Simulation summary

Within DFT (r2SCAN), orthorhombic Cd2 Ge4 Mn1 Re5 in #65 (remark: not the ground state) is found to have a mean atomic volume of 17.8 Å3/atom.
orthorhombic C2 Ru1 in #59 was studied in vdW-DF3-opt1, where its mean atomic volume equals 9.5 Å3/atom.
monoclinic K1 Na1 Pb4 Rb2 Sb4 in #8 was studied in DFT (PBEsol), where its mean atomic volume equals 37.2 Å3/atom.
Within PET-OMAD-S (machine-learned potential), ZrTiN in Pmmn is found to have a mean atomic volume of 14.1 Å3/atom.
Within DFT (r2SCAN), monoclinic Li3 Na2 O5 Sb1 in #8 is found to have a mean atomic volume of 11.1 Å3/atom.
Within HISS, orthorhombic Al1 Co5 Mo1 Ta1 in #38 (remark: doubtful: the cell may not be fully relaxed) is found to have a mean atomic volume of 11.7 Å3/atom.
Within EAM (force field), tetragonal Cu1 Ni8 in #139 is found to have a mean atomic volume of 11.0 Å3/atom.
orthorhombic Ag3 Au1 Cr2 Pd2 in #69 was studied in SevenNet-l3i5 (machine-learned potential) (remark: doubtful: it relaxed to a cell whose proportions differ from the given one's by over 8%), where its mean atomic volume equals 16.8 Å3/atom.
Within DFT (r2SCAN), SrCa5Se6 in C2/m is found to have a mean atomic volume of 26.9 Å3/atom.
orthorhombic Al1 Ni4 Pd2 Ti5 in #44 was studied in PET-OMat-S (machine-learned potential), where its mean atomic volume equals 14.0 Å3/atom.
Within DFT (r2SCAN), AuSn4 in I41/a is found to have a mean atomic volume of 26.2 Å3/atom. When AuSn4 (Aea2) is measured, the volume is 24.84 Å³/atom (diffraction).
Within DFT (PBEsol), rhombohedral Co1 Cu1 in #166 is found to have a mean atomic volume of 10.8 Å3/atom.
trigonal Ba1 H1 In1 Sn1 in #156 was studied in DFT (PBEsol), where its mean atomic volume equals 25.4 Å3/atom.
Within SevenNet-l3i5+D3(BJ) (machine-learned potential), trigonal Br6 Li2 Pd1 in #162 is found to have a mean atomic volume of 24.5 Å3/atom.
monoclinic S6 Y5 in #12 was studied in PET-MAD-S 1.6 (machine-learned potential), where its mean atomic volume equals 22.9 Å3/atom.
tetragonal zinc dibromide (ZnBr2) in #122 was studied in DFT (r2SCAN), where its mean atomic volume equals 30.0 Å3/atom. When ZnBr2 (I41/acd) is measured, the volume is 29.42 Å³/atom (diffraction).
Within MS1, hexagonal calcium selenide (CaSe) in #194 is found to have a mean atomic volume of 32.9 Å3/atom.
Within hybrid DFT (HSE06), trigonal H1 K1 Na1 P1 in #156 is found to have a mean atomic volume of 23.3 Å3/atom.
Within PET-OMAD-S (machine-learned potential), Zn4C4PN7 in P1 is found to have a mean atomic volume of 14.0 Å3/atom.
Within rVV10, 1T-platinum(IV) sulfide in #164 is found to have a mean atomic volume of 19.1 Å3/atom. In the lab, it shows a volume of 18.26 Å³/atom (diffraction).
monoclinic As5 Ge1 in #12 was studied in PET-OMat-S (machine-learned potential), where its mean atomic volume equals 20.2 Å3/atom.
monoclinic copper(II) sulfate (CuSO4) in #11 was studied in rVV10 (remark: not the ground state), where its mean atomic volume equals 12.8 Å3/atom. As measured, CuSO4 (Pnma) has a volume of 11.36 Å³/atom (diffraction).
Within DFT (PBEsol), FeB-type hafnium monosilicide is found to have a mean atomic volume of 16.8 Å3/atom. As measured, it has a volume of 16.97 Å³/atom (diffraction).
triclinic As2 Au1 In1 in #2 was studied in DFT (r2SCAN), where its mean atomic volume equals 22.4 Å3/atom.
Within DFT (PBEsol), Ca2SnO4 in Pbam is found to have a mean atomic volume of 13.0 Å3/atom. Experiment gives Ca2SnO4 (Pbam) a volume of 13.02 Å³/atom (diffraction).
TaW in R3 was studied in EAM (force field), where its mean atomic volume equals 17.4 Å3/atom.
Within OFR2, tetragonal Pd1 Pt5 Yb2 in #139 is found to have a mean atomic volume of 16.0 Å3/atom.
Within DFT (PBEsol), orthorhombic Al1 Cu3 Zr2 in #69 is found to have a mean atomic volume of 15.3 Å3/atom.
Within hybrid DFT (HSE06), tetragonal Co1 In2 Mg2 in #123 is found to have a mean atomic volume of 22.7 Å3/atom.
orthorhombic Al3 Cu1 Ru2 in #51 was studied in DFT (r2SCAN), where its mean atomic volume equals 13.2 Å3/atom.
Within DFT (r2SCAN), hexagonal Cs1 Sb1 Sn1 in #186 is found to have a mean atomic volume of 42.0 Å3/atom.
tetragonal Ba2 O4 V1 in #139 was studied in DFT (LDA), where its mean atomic volume equals 14.1 Å3/atom.